First-principles data

compound & space group & experiment & method & remark & result \\
\hline
Hf4SiN3 & P63/mmc & - & r²SCAN & - & occupation n_5d per Hf atom 2.6; occupied Hf 5d band centre relative to E_F -4.22 eV; occupation n_3p per Si atom 2.8; occupied Si 3p band centre relative to E_F -3.59 eV; occupation n_2p per N atom 4.1; occupied N 2p band centre relative to E_F -6.04 eV \\
La2CuGa & P4/mmm & - & r²SCAN & - & magnetic moment 0.05 μB/atom \\
C8H12O2S & P21 & - & r2SCAN+rVV10 & - & occupation n_2p per C atom 3.0; carbon 2p band centre (filled states only, valence band top at zero) -3.67 eV; occupation n_1s per H atom 0.7; hydrogen 1s band centre (filled states only, valence band top at zero) -4.62 eV; occupation n_2p per O atom 4.8; oxygen 2p band centre (filled states only, valence band top at zero) -2.51 eV \\
Br6RbSnTb & P312 & - & HSE & 4f levels left out & theoretical smallest direct gap 4.21 eV; theoretical band gap including spin-orbit coupling 3.98 eV; theoretical direct band gap with SOC 3.98 eV \\
Ba2Ag4Bi3Sb & P-4m2 & - & r2SCAN+rVV10 & - & unscreened Drude plasma frequency ħω_p 3.96 eV; lowest principal unscreened plasma frequency 1.88 eV; energy of the lowest plasmon mode 10.77 eV; solar absorptivity of the opaque material 50 %; fraction of daylight transmitted by a 10-nm-thick film 29 %; width of the photon-energy range with hyperbolic dispersion 0.36 eV \\
CaLa2O6Ti & P21/c & - & r²SCAN & - & hole mass 13° off the a-axis 3.2 m_0; effective mass of holes in the b direction 4.1 m_0; hole effective mass at 13° from the c* axis 6.0 m_0 \\
Sr2MnCrCmO7 & I4mm & - & r2SCAN+U & - & cell volume per atom 12.2 Å³/atom \\
PdIr3Se8 & C2/m & - & r2SCAN+rVV10 & - & N_4d(E_F) of Pd in states/(eV·Pd atom) 0.12; N_5d(E_F) of Ir in states/(eV·Ir atom) 0.66; N_4p(E_F) of Se in states/(eV·Se atom) 0.37 \\
EuBN2 & R-3c & - & r²SCAN & - & B/G 2.28; longitudinal sound velocity 5.62 km/s; S-wave velocity V_S 2.96 km/s; Debye sound velocity v_D 3.30 km/s; T_D 431 K; theoretical minimum κ_L 1.2 W/(m·K) \\
ordered Rb1.5K0.5NaBi & P3m1 & - & r2SCAN+rVV10 & - & electron effective mass m* 0.11 m_0 \\
Ga3La2Rh & Fmmm & - & r²SCAN & - & reflectance at a wavelength of 450 nm 47 %; reflectance at a wavelength of 550 nm 42 %; reflectance at a wavelength of 633 nm 48 %; reflectance at a wavelength of 650 nm 51 % \\
Cu3Ga2Pt4 & C2/m & - & r²SCAN & - & Drude plasma frequency 5.83 eV; v_F,rms 8.61 ×10⁵ m/s; ρλ 12.9 ×10⁻¹⁶ Ω m²; lowest Drude plasma frequency 4.12 eV; largest principal value of ω_p 6.84 eV; figure of merit ρλ along the optimal transport axis 9.77 ×10⁻¹⁶ Ω m² \\
Sr6Bi2SbN & P21/c & - & r2SCAN shifted to the HSE06 gap+SOC & - & refractive index at 589 nm for light polarized at 51° to a 3.56; n (E ∥ b, λ = 589 nm) 3.80; refractive index (589 nm, 16° from c) 3.86 \\
HfPdSi & Pnma & - & r²SCAN & - & C44 110 GPa; C55 104 GPa; C66 128 GPa \\
6R-Se2Ta & R3m & Se2Ta (1T, commensurate CDW (star-of-David), triclinic AC stacking, P-1): Debye temperature = 206 K (single crystal, calorimetric, specific heat) & r2SCAN+rVV10 & metallic, and in good metals electrons carry most of the heat & B/G 1.48; longitudinal sound velocity 3.20 km/s; S-wave velocity V_S 1.91 km/s; Debye sound velocity v_D 2.11 km/s; T_D 224 K; theoretical minimum κ_L 0.50 W/(m·K) \\
Fe3W & Fm-3m & - & r²SCAN & - & C11 325 GPa; C12 163 GPa; C44 117 GPa \\